DFT results

Calculations on Re₃FeTi₄ (space group Im3̄m) with GGA-PBEsol yield a V/N of 14.2 A^3/atom.
Calculations on CsCl-type RuSc with r²SCAN yield a V/N of 16.3 A^3/atom. In experiments on it, the volume is 16.43 Å³/atom (diffraction).